Computed values

Within GGA-PBE, LaGdFeSi2 (C2/m, no. 12) is found to have a volume of 20.9 Å³ per atom.
MnUSnO6 (P312) was studied in r²SCAN+U, where its volume equals 12.5 Å³ per atom.
BaFeCu5P2 (P4/mmm, no. 123) was studied in r²SCAN+rVV10, where its volume equals 16.1 Å³ per atom.
Within r²SCAN+U, Rb3Fe2F7 (I4/mmm, no. 139) is found to have a volume of 16.2 Å³ per atom.
Within r²SCAN, Sr2MgIF5 (C2/m, no. 12) is found to have a volume of 18.0 Å³ per atom.
MnHfO3 (Pna2_1, no. 33) was studied in r²SCAN+U, where its volume equals 11.8 Å³ per atom.
Na2PdCl6 (sodium hexachloropalladate(IV)) (R-3, no. 148) was studied in r²SCAN+rVV10, where its volume equals 22.9 Å³ per atom.
Ag2MgF6 (P2_1/c, no. 14) was studied in r²SCAN, where its volume equals 13.4 Å³ per atom.
Within GGA-PBE, Rh3Te (P63/mmc) is found to have a volume of 15.8 Å³ per atom.
ZnAl2S4 (zinc thioaluminate) (P3m1, no. 156) was studied in r²SCAN, where its volume equals 19.7 Å³ per atom. When ZnAl2S4 (Fd-3m) is measured, the volume is 17.88 Å³/atom (diffraction).
Within r²SCAN, NbVBC (Cmcm, no. 63) is found to have a volume of 10.3 Å³ per atom.
Within GGA-PBE, Nd2ScSi2 (P4/mbm, no. 127) is found to have a volume of 24.1 Å³ per atom.
Within GGA-PBE, cubic K2Sn2O3 is found to have a volume of 22.1 Å³ per atom. In experiments on K2Sn2O3 (R-3m), the volume is 21.28 Å³/atom (diffraction).
Within GGA-PBE, Zr2TaC3 (C2/m, no. 12) is found to have a volume of 12.3 Å³ per atom.
LiMnCrO3 (C2, no. 5) was studied in r²SCAN+U, where its volume equals 9.5 Å³ per atom.
Within GGA-PBE, LiAuO2 (Pmna, no. 53) is found to have a volume of 12.3 Å³ per atom.